PBE predicts that a two-dimensional structure of Hf2ZrS6 (under an in-plane biaxial strain of +1%) has an EA of 5.15 eV. LDA predicts that selenium (Se) (P3121) (+1% (0001) biaxial strain) has a cell volume per atom of 23.3 Å3/atom. As measured, unstrained Se (P3121) has a volume of 26.10 Å³/atom (diffraction). r²SCAN predicts that a sheet of Al4TeSe2S (remark: doubtful) has an EA of 3.74 eV. PET-MAD-S 1.6 (machine-learned potential) gives LuAgZnP2 (P3m1) a C44 of 6.60 GPa, a ν_VRH of 0.398, a longitudinal sound velocity vl (polycrystalline) of 4.004 km s⁻¹, an aggregate shear-wave velocity VS of 1.645 km s⁻¹ and a Debye temperature from elastic constants of 209.1 K. rev-vdW-DF2 gives ScNaH2F2 (R3m) a ΔHf of -1.98 eV/atom. HSE06@PBE gives cubic potassium hexabromotellurate a computed band gap of 2.61 eV. As measured, K2TeBr6 (P21/c) has an optical gap of 2.17 eV (optical). CHGNet 0.3.0 (machine-learned potential) gives β-yttrium disilicate (C2/m) a K0 of 135 GPa. In experiments on Y2Si2O7 (γ, P21/c), the bulk modulus is 112 GPa (ceramic). PET-OMat-S (machine-learned potential) gives platinum manganese (MnPt) (P4/mmm) (remark: doubtful: it relaxed to a cell whose proportions differ from the given one's by over 8%) a cell volume per atom of 15.0 Å3/atom. In the lab, it shows a volume of 13.79 Å³/atom (diffraction). PET-MAD-S 1.6 (machine-learned potential) predicts that InBN2 (P3m1) has a ΔHf of 0.04 eV/atom. PBE gives Nd2Mn12P7 (P-3) a cell volume per atom of 13.2 Å3/atom. AM05 gives PtPdGa2 (P4/mmm) a ΔHf of -0.57 eV/atom. GW (G0W0 from LDA) predicts that rhombohedral BaTiO3 (R3m) has a computed minimum vertical band gap of 4.671 eV. Experimentally, BaTiO3 (tetragonal, P4mm) has a smallest direct gap of 3.13 eV (single crystal, 298 K, from k^2 extrapolation, optical absorption edge). PET-OMat-S (machine-learned potential) predicts that PtNi4Zn5 (C2/m) has a K0 of 152 GPa. SevenNet-l3i5 (machine-learned potential) predicts that 3C-silicon carbide (F-43m) (-3% [110] uniaxial strain) has a softest optical mode frequency at q = 0 (negative if unstable) of 702.2 cm^-1. rev-vdW-DF2 gives rhombohedral chromium(III) chloride (R-3) a cell volume per atom of 21.8 Å3/atom. Measurements on CrCl3 (P3212) find a volume of 22.60 Å³/atom (diffraction). SevenNet-l3i5 (machine-learned potential) gives Ge2ZrSnO6 (P4/mmm) a C44 of 35.45 GPa.